DFT results

Calculations on Rb$_{2}$CuAuI$_{4}$Br$_{2}$ (#69) with PBE0 yield a calculated band gap of 2.06 eV.
With DFT-PBEsol, we obtain for a slab cut parallel to the (10$\bar{1}$0) plane of Ti$_{2}$ZnN (~13 Å thick, outermost Ti replaced by Cr) a calculated band gap of 0.00 eV.
With DFT (LDA), we obtain for the (010) surface of CdSnO3 (P21/m) (8.1 Å film) a calculated band gap of 0.62 eV. When bulk CdSnO3 (Pnma) is measured, the optical gap is 3.0 eV (at an unstated temperature).
With DFT-HSE06, we obtain for KFeCl$_{3}$ (#12) a calculated band gap of 2.59 eV.